Calculated properties

[r2SCAN] Ac3Al3O9H (P1), no spin: formation energy = -3.12 eV/atom
[r2SCAN] AcCu5 (Cmcm): volume = 16.6 Å³/atom
[r2SCAN] Cd4Al6O12Te (I-43m): magnetic moment = 0.00 μB/atom
[r2SCAN] RbPd2P2 (I4/mmm): volume = 22.8 Å³/atom
[r2SCAN] ScAlGe (Cmcm): density = 4.48 g/cm³, energy above competing phases = -25 meV/atom, cohesive energy = 4.47 eV/atom, states at Fermi level = 0.31 per eV per atom
[r2SCAN] TbZrNi2Sb2 (P-4m2): formation energy = -0.85 eV/atom
[r2SCAN] orthorhombic perovskite ScAlO3: magnetic moment = 0.00 μB/atom
[our DFT code (r²SCAN)] CuGaO2:Mg (N_Mg = 10^20.4 cm⁻³, T_growth = 1100 °C, anion share = 0.75, Cu share = 1): log10 of the holes per cm³ = 20.21, supersaturation = -0.641 eV
[r2SCAN] (10-13) BaLa2Cu6 surface (P6/mmm): surface energy = 0.84 J/m2
[HSE06] AlVO4 (Cmcm): calculated band gap = 4.76 eV
[HSE06] Tl3AlSe4 (I-42m): calculated band gap = 1.20 eV
[r2SCAN] ZrNiGa (P-62m): magnetic moment = 0.00 μB/atom
[r²SCAN+rVV10] CsSrPd3Sb3 (Pmmm): formation energy = -0.63 eV/atom
[VASP (PBEsol, Makov-Payne)] −1%-strained Al38Ga6In4N48 containing Sn as an impurity: (+/−) depth = 0.00407 eV, correlation energy U = 0.0819 eV
[r2SCAN] SrS2 (I4/mcm): magnetic moment = 0.00 μB/atom
[r²SCAN+rVV10] alpha-ZrNCl (Pmmn): volume = 19.6 Å³/atom [experiment: ZrNCl (R-3m): volume 17.29 Å³/atom (diffraction)]
[r2SCAN] TlScO2 (R-3m): density = 8.01 g/cm³, energy above competing phases = 106 meV/atom, cohesive energy = 5.50 eV/atom
[r²SCAN+rVV10] Cu3I2Cl (Cc): formation energy = -0.29 eV/atom
[r2SCAN] Gd3Co2P5 (I4/mmm): density = 6.72 g/cm³, energy above competing phases = 117 meV/atom, cohesive energy = 5.00 eV/atom, states at Fermi level = 0.29 per eV per atom
[GW (G₀W₀@r²SCAN)] 9R-BaSiO3: calculated band gap = 6.37 eV
[r²SCAN+rVV10] ThZr3Sb (I4/mmm), (001) surface: work function = 2.53 eV
[r2SCAN] RuRh2Ge2 (P-3m1): formation energy = -0.33 eV/atom
[optB86b-vdW] 2H-NbSe2: barrier to sliding = 3.46 meV/Å², barrier to sliding, at the harder gap if there are two = 3.46 meV/Å²
[r2SCAN] Y2ThCu4 (Imm2): volume = 20.6 Å³/atom
[our DFT code (PBEsol)] HfO2: polar orthorhombic HfO2 with 2 O, 1 Zr and 2 H added, and 1 Hf removed, in charge state +2, structure e02520: energy from the start = -0.06 eV
[a learned potential, which relaxed it where DFT didn't] Zr6Au2O (P4/mmm): volume, as a learned potential alone relaxes it = 18.82 Å³ per atom, formation energy, as a learned potential alone relaxes it = -0.944 eV per atom, energy above rivals, as a learned potential alone relaxes it = 25 meV per atom
[B3LYP-D3(BJ) saddle energies with OrbMol vibrations in transition-state theory and a hole-coating simulation] Me2Sn(NMe2)(NEt2) at 200 °C: log10 of the exposure that coats the hole, in Pa·s = 1.52, log10 of the slower surface's coated share = -3.48
[r2SCAN] CsCdP3O9 (Pnma): formation energy = -2.29 eV/atom
[our DFT code (r²SCAN)] Na-doped SnO (10^19.3 cm⁻³) grown at 650 °C with an anion share of 1: log10 of the holes per cm³ = 19.47, log10 of the compensating charge per cm³ = 13.27, log10 of the solubility per cm³ = 20.04, supersaturation = -0.226 eV
[r2SCAN] CoNi3B4 (Amm2): volume = 7.8 Å³/atom
[r2SCAN] (112) CaPtZn surface (Pnma): surface energy = 1.01 J/m2
[r2SCAN] Li3TaO4 (I-43m): density = 5.95 g/cm³, energy above competing phases = -25 meV/atom, cohesive energy = 5.72 eV/atom